Simulation summary

## In₂NP in P3m1
MACE-MPA-0 (machine-learned potential) results
atomic volume: 20.6 A^3/atom

## perovskite-type RbNbO3 in Amm2, +2% biaxial strain in the (001) plane
PET-MAD-S 1.6 (machine-learned potential) results
atomic volume: 14.3 A^3/atom
experiment: unstrained RbNbO3 (Amm2): volume 13.63 Å³/atom (300 K, diffraction)

## WSTe in P6̄m2, at 3 GPa
PBE+D3(BJ) results
atomic volume: 19.5 A^3/atom

## LaInSb in I41md
DFT-PBE results
atomic volume: 31.6 A^3/atom

## Pb₂ZrTiO₆ (lead zirconate titanate 50/50) in P4mm, -3% strain applied along the [110] axis
SCAN results
remark: doubtful: it relaxed to a cell whose proportions differ from the given one's by over 8%
atomic volume: 13.5 A^3/atom

## Pb₃Hg₂S₃Se₂ in R3m
DFT-PBE results
atomic volume: 25.8 A^3/atom

## CdZnS2 in P-4m2
DFT (r2SCAN) results
atomic volume: 22.3 A^3/atom

## TiNbGa2 in Pmmm, -0.75% biaxial strain in the (001) plane
SevenNet-l3i5 (machine-learned potential) results
atomic volume: 16.0 A^3/atom

## HgZnSTe in P3m1
DFT (r2SCAN) results
atomic volume: 27.3 A^3/atom

## Ta₃AlC₂ MAX phase, +2.4% (0001) biaxial strain
DFT-PBEsol results
atomic volume: 13.4 A^3/atom
experiment: unstrained Ta3AlC2 (P63/mmc): volume 13.18 Å³/atom (293 K, diffraction)

## Mg₂CeCu₉ in P6₃/mmc, -1% (112̄0) biaxial strain
DFT (LDA) results
atomic volume: 13.5 A^3/atom

## Al₂AsSb in P3m1
DFT-PBE results
atomic volume: 26.7 A^3/atom

## In₂SeS in Pmn2₁
MACE-MPA-0 (machine-learned potential) results
atomic volume: 27.0 A^3/atom

## Co₁₀Pd₅Ni in Pm
DFT-PBEsol results
atomic volume: 11.9 A^3/atom

## kalsilite KAlSiO₄ in P31c
AM05 results
atomic volume: 14.6 A^3/atom
experiment: volume 14.32 Å³/atom (diffraction)

## bcc niobium metal
DFT-PBE results
atomic volume: 18.1 A^3/atom
experiment: volume 17.98 Å³/atom (diffraction)